Task: estimate the r2SCANh result for K4NaLiB2P4 in Cm (at 3 GPa).
Answer: onset of strong absorption (10 per μm) 3.109 eV, reflectance at 589 nm 17.74 %, refractive index at 589 nm 2.455, extinction coefficient at 589 nm 0.000, refractive index at 193 nm 1.963 and extinction coefficient at 193 nm 1.161

Q: What does PBEsol give for Ir6AgNi in P4/mmm?
A: The transverse speed of sound in a polycrystal is 2.611 km/s and the elastic Debye temperature is 361.1 K.

Task: estimate the r2SCAN result for TiLa2N2Se2 in I4/mmm.
Answer: volume 19 Å³ per atom

Q: What does LDA give for AgMnAuAsTe4 in I-4?
A: The net moment is 0.5 μB per atom.

Q: What does r2SCAN give for SiSn in P3m1?
A: The volume is 27 Å³ per atom.

Q: What does r2SCAN give for Al2MoTi3 in P-3m1 (-1.5% uniaxial strain parallel to [0001])?
A: The energy relative to the unstrained cell is 3.233 meV/atom and the uniaxial stress, positive in tension is -3.964 GPa.

Q: What does PBEsol give for AlIn3N3As in P3m1?
A: The volume is 17 Å³ per atom.

Q: What does DD-PBE0 give for β-GaS in P6_3/mmc?
A: The theoretical smallest direct gap is 2.843 eV.
When GaS (P63/mmc) is measured, the smallest direct gap is 2.92 eV (modulated reflectance at room temperature).

Q: What does r2SCAN give for FeAlNa2O4 in P2/m?
A: The energy of formation is -2.3 eV per atom.

Q: What does r2SCAN+rVV10 give for C4Cl6Ge2O4Ru in P2_1/c (under 3 GPa) (remark: doubtful)?
A: The hole mass (harmonic mean over directions) is 3.147 m_e.

Q: What does PBE0 give for Tl2SrBaI6 in R3 (+4.5% uniaxial strain parallel to [0001])?
A: The theoretical smallest direct gap is 4.821 eV and the median energy of the optical transitions is 7.379 eV.

Q: What does HSE06 give for Cd4Rh2Mn in P4/mmm?
A: The volume is 19 Å³ per atom.

Task: estimate the MACE-MPA-0 (machine-learned potential) result for AuSmO2 in R-3m.
Answer: lowest optical phonon at the zone centre (negative if imaginary) 77.06 cm⁻¹

Q: What does PET-OMat-S (machine-learned potential) give for Mo2FePt9 in P4/mmm (on the lattice of Cr2FePt9)?
A: The shear modulus (Hill average) is 99.24 GPa, the Young's modulus (Hill average) is 260.6 GPa, the elastic constant C11 is 319.3 GPa, the elastic constant C12 is 185.7 GPa, the elastic constant C13 is 187.7 GPa and the elastic constant C33 is 327.3 GPa.

Q: What does r2SCAN give for SnCsBr3 in P4/mbm (ε_biax = -1.5% in the (001) plane)?
A: The energy relative to the unstrained cell is 2.201 meV/atom and the mean in-plane stress, positive in tension is -0.569 GPa.

Q: What does SevenNet-0 (machine-learned potential) give for CuSbAs2 in I-42d ((001)-plane biaxial strain: +3%, cell clamped out of plane)?
A: The energy relative to the unstrained cell is 12.74 meV/atom and the mean in-plane stress, positive in tension is 2.529 GPa.

Task: estimate the MACE-MPA-0 (machine-learned potential) result for SrNaSb in P6_3/mmc.
Answer: energy of formation -0.7 eV per atom

Q: What does rev-vdW-DF2 give for C6Cl3F3 in C2/c?
A: The mean electron mass is 0.65 electron masses.

Q: What does rSCAN give for TaS2 in P2_1/c?
A: The density of states within about 0.4 eV of the Fermi level is 0.298 states/eV per atom.

Task: estimate the Hartree-Fock result for SnLi2GeS4 in Cm (ε_biax = -1.5% in the (100) plane).
Answer: theoretical band gap 8.3 eV

Q: What does SCAN+rVV10 give for NiSr2H4 in I4/mmm?
A: The mean electron mass is 0.31 electron masses.

Q: What does LAK give for Cd3Mg2S4Te in R3m (remark: doubtful: it includes the strain energy of another functional's geometry)?
A: The energy of formation is -1.1 eV per atom.

Task: estimate the PET-OMat-S (machine-learned potential) result for Ta5V3 in P4/mmm (ε_biax = +1% in the (001) plane).
Answer: volume 17 Å³ per atom

Task: estimate the r2SCAN result for InGeBi in Pnma (in the InSnBi lattice).
Answer: density of states within about 0.4 eV of the Fermi level 0.451 states/eV per atom